Crystal & Symmetry & Case & observed & Functional & Remark & Mean atomic volume [Å^3/atom] \\
\hline
gallium aluminum phosphide (GaAl$_2$P$_3$) & I-4m2 & - & - & DFT-PBEsol & - & 20.3 \\
W3VN4 & Pm & - & - & r²SCAN+SOC & - & 11.5 \\
rocksalt indium monoarsenide & - & uniaxial [110] strain of -3% & unstrained InAs (F-43m): volume 27.79 Å³/atom (diffraction) & DFT-r2SCAN & - & 22.7 \\
Hf-Bi compound Hf$_2$Bi & I4/mmm & - & - & DFT-r2SCAN & - & 23.6 \\
Nb2Pd & I4/mcm & - & - & BEEF-vdW & - & 17.8 \\
HfTeH$_2$ & R3m & - & - & DFT (LDA) & - & 13.0 \\
Ta-Mo compound TaMo$_5$ & P-3m1 & - & - & AM05 & - & 15.6 \\
Ag4Zn2InGa & Cmmm & - & - & DFT-r2SCAN & - & 17.0 \\
ordered Cs$_{0.5}$Li$_{2.5}$Bi & P3m1 & - & - & DFT-PBEsol & - & 27.8 \\
Ca-Ga-Al compound CaGa$_3$Al & I4mm & under 2 GPa & - & DFT-PBEsol & - & 19.3 \\
Ta-Ni compound Ta$_5$Ni & P2/m & - & - & DFT-PBEsol & - & 16.5 \\
cesium lithium manganese telluride (CsLiMnTe$_2$) & I-4m2 & +1.6% biaxial strain parallel to (001) & - & MS-B86bl & not the ground state & 35.6 \\
LiCu$_2$VSeS$_3$ & Cm & - & - & DFT-r2SCAN & - & 21.9 \\
barium gold arsenide (Ba$_2$AuAs) & Fm-3m & - & - & PBEsol+D3(BJ) & - & 28.9 \\
AgLi2LaP2 & P-3m1 & - & - & PET-OMat-S+D3(BJ) (machine-learned potential) & - & 17.3 \\
YAl3Si2O10 & Pnn2 & - & - & DFT-r2SCAN & - & 12.1 \\
CdTiN2 & R-3m & - & - & DFT (LDA) & - & 11.0 \\
BiSBr & P21/m & - & BiSBr (Pnma): volume 26.00 Å³/atom (diffraction) & r²SCAN+rVV10 & - & 30.3 \\
H$_5$NCl$_2$ & Imm2 & under 2 GPa & - & rVV10 & - & 12.5 \\
Hf2SSeTe2 & Pm & - & - & r²SCAN+rVV10 & - & 27.4 \\
Mg-Ta-Pt compound MgTaPt$_2$ & P4/mmm & - & - & HSE03+SOC & - & 15.8 \\
Mg-Cu-Tl compound Mg$_3$Cu$_2$Tl & P4/mmm & - & - & r²SCAN+SOC & - & 18.1 \\
ordered AlP$_{0.5}$Sb$_{0.5}$ & R3m & - & - & DFT (LDA) & - & 24.0 \\
barium magnesium sulfide (BaMg$_3$S$_4$) & P6$_3$/mmc & - & - & DFT-r2SCAN & - & 20.7 \\